Ni4Hg3Sn3 (space group P2/m) (+1.5% biaxial strain in the (001) plane) was studied in DFT-PBE, where its volume equals 19 Å³/atom.

Within SCAN, BaFe2PAs (space group I4mm) (-3% biaxial strain in the (110) plane) is found to have a volume of 18 Å³/atom.

Within PBEsol+D3(BJ), CsICl2 (space group R-3m) is found to have a volume of 32 Å³/atom. In experiments on CsICl2 (R-3m), the volume is 35.27 Å³/atom (diffraction).

Within MACE-MPA-0 (machine-learned potential), MoIrSe2Te2 (space group P2/m) is found to have a volume of 22 Å³/atom.

Au5Ag6In3 (space group P3m1) was studied in DFT-PBEsol, where its volume equals 18 Å³/atom.

Within DFT-PBE, Li2PbTiSe4 (space group Pmm2) is found to have a volume of 23 Å³/atom.

Within DFT-PBE, TaLiS2 (space group P63/mmc) is found to have a volume of 19 Å³/atom.

Rh2CdSn (space group Fm-3m) (at 7.5 GPa) was studied in DFT-PBE, where its volume equals 16 Å³/atom.

YTiO3 (space group Pm-3m) was studied in DFT-r2SCAN, where its volume equals 12 Å³/atom. Measurements on YTiO3 (Pnma) find a volume of 11.55 Å³/atom (293 K, diffraction).

Within DFT-PBEsol, Y3Ge6N11 (space group P4bm) (+0.5% biaxial strain in the (001) plane) is found to have a volume of 13 Å³/atom.

1T-PtSe2 (space group P-3m1) was studied in DFT (LDA), where its volume equals 19 Å³/atom. When it is measured, the volume is 20.18 Å³/atom (diffraction).

Within PET-OMAD-S (machine-learned potential), alpha-cristobalite SiO2 (space group P41212) is found to have a volume of 15 Å³/atom. Experimentally, it has a volume of 14.27 Å³/atom (diffraction).